Simulation summary

[WC] L12 Pt3V, -1.5% axial strain in the [001] direction (remark: doubtful): mean Fermi velocity = 2.451 10⁵ m/s
[PBEsol] Sr4ZnTl (P4/mmm) (remark: without LO-TO splitting): highest zone-center phonon frequency = 112 cm-1
[LDA] tetragonal SrAcInO4 (strontium actinium indium oxide) (No. 107): calculated band gap = 2.50 eV
[AM05] trigonal Hf6N2O (No. 162), P = 5 GPa: calculated band gap = 0.00 eV
[PET-OMAD-S (machine-learned potential)] rhombohedral Sc2YAlO6 (scandium yttrium aluminum oxide) (No. 148): shear modulus (Hill average) = 84.07 GPa, Young's modulus (Hill average) = 213.1 GPa, elastic constant C11 = 340.3 GPa, elastic constant C12 = 129.3 GPa, elastic constant C13 = 64.17 GPa, elastic constant C33 = 226.1 GPa
[r2SCAN] BaSrCd2O2S2 (P3m1): mean electron effective mass = 0.27 m_e
[HSE06] cubic Nb-Ir-Co-Al compound NbIrCoAl (No. 216): bulk modulus = 223 GPa
[rVV10] orthorhombic GeAsSe (No. 52), -1.5% (001) biaxial strain: volume = 26.3 Å³/atom; vs lab value: unstrained GeAsSe (Pnna): volume 24.94 Å³/atom (diffraction)
[PET-MAD-S 1.6 (machine-learned potential)] tetragonal In4NAs2Sb (No. 82): volume = 25.9 Å³/atom
[PET-OMat-S (machine-learned potential)] monoclinic InGa2N2Sb (No. 8): volume = 17.8 Å³/atom
[PBEsol] monoclinic Rb2SrPb2Se4 (rubidium strontium lead selenide) (No. 12) (remark: doubtful): static dielectric constant = 13.1
[PBEsol+DMFT] tetragonal Ca2PtNiN (calcium platinum nickel nitride) (No. 123): largest lasting moment of a d shell in the paramagnet = 0.179 μB, largest instantaneous moment of a d shell = 0.958 μB, mass enhancement of the quasiparticles = 1.345
[r2SCAN+D3(BJ)] MgCdZn5Se7 (R3m): hole mass (harmonic mean over directions) = 0.457 m_e
[PBEsol+DMFT] tetragonal In2Cu2Zn2TiZr (No. 115): largest lasting moment of a d shell in the paramagnet = 0.439 μB, largest instantaneous moment of a d shell = 1.754 μB, mass enhancement of the quasiparticles = 1.243
[MACE-MPA-0+D3(BJ) (machine-learned potential)] rhombohedral CaMgPt2O6 (calcium magnesium platinum oxide) (No. 146): shear modulus (Hill average) = 57.86 GPa, Young's modulus (Hill average) = 156.1 GPa, elastic constant C11 = 257.1 GPa, elastic constant C12 = 148.5 GPa, elastic constant C13 = 137.8 GPa, elastic constant C33 = 202.2 GPa
[MACE-MPA-0+D3(BJ) (machine-learned potential)] monoclinic zinc tungsten oxide (No. 13), ε = +2% along [010], all other strain components zero: lowest optical phonon at the zone centre (negative if imaginary) = 94.81 cm⁻¹
[WC] InPbI2Br (Cm), on the lattice of InSnI2Br: calculated smallest direct gap = 1.526 eV
[PBEsol] tetragonal WTaGeSi3 (No. 99): resistivity times mean free path, ρλ (in the basal plane) = 16.33 10⁻¹⁶ Ω m², resistivity times mean free path, ρλ (along c) = 63.15 10⁻¹⁶ Ω m², Poisson's ratio (Hill average) = 0.175, longitudinal speed of sound in a polycrystal = 6.476 km/s, transverse speed of sound in a polycrystal = 4.065 km/s, elastic Debye temperature = 549.8 K
[r2SCANh] tetragonal ordered NaCl0.5Br0.5 (No. 123): calculated smallest direct gap = 6.125 eV
[RS-DDH] rhombohedral CaB2SiO6 (No. 148), +2% (11-20) biaxial strain: calculated band gap = 9.39 eV
[PET-OMat-S (machine-learned potential)] CrB-type ScSi (Cmcm), at 2.5 GPa: volume = 17.7 Å³/atom
[MACE-MPA-0 (machine-learned potential)] orthorhombic Rb3InP2 (rubidium indium phosphide) (No. 72): lowest optical phonon at the zone centre (negative if imaginary) = 29.63 cm⁻¹
[rSCAN] SnC (P42/mnm): volume = 16.8 Å³/atom
[PET-OMAD-S (machine-learned potential)] CdO (Fm-3m), -2.25% biaxial strain in the (110) plane, other dimensions held: energy relative to the unstrained cell = 13.40 meV/atom, mean in-plane stress, positive in tension = -7.840 GPa
[MACE-MPA-0 (machine-learned potential)] tetragonal YGaN2 (yttrium gallium nitride) (No. 122) (remark: without LO-TO splitting): highest zone-center phonon frequency = 564 cm-1
[optPBE-vdW] monoclinic ZnIn2Cl4 (zinc indium chloride) (No. 12): formation energy = -1.15 eV/atom
[PBEsol] cubic RuPtP (ruthenium platinum phosphide) (No. 216): formation energy = -0.52 eV/atom
[r2SCAN+D3(BJ)-ATM] monoclinic MgB2Se2S2 (No. 8) (remark: doubtful): hole mass (harmonic mean over directions) = 0.629 m_e
[PBEsol] SnTiGe2Te2 (P4mm) (remark: without LO-TO splitting): highest zone-center phonon frequency = 217 cm-1
[PBEsol] cubic ordered GaSb0.75P0.25 (No. 215), -3% axial strain in the [111] direction (remark: without LO-TO splitting): highest zone-center phonon frequency = 325 cm-1
[BEEF-vdW] rhombohedral MoLi3S3F3 (No. 146): formation energy = -1.81 eV/atom
[HSE06] trigonal Sc-Cu-Ga compound Sc2CuGa3 (No. 156), lattice parameters set to Sc2AuGa3 values: calculated band gap = 0.00 eV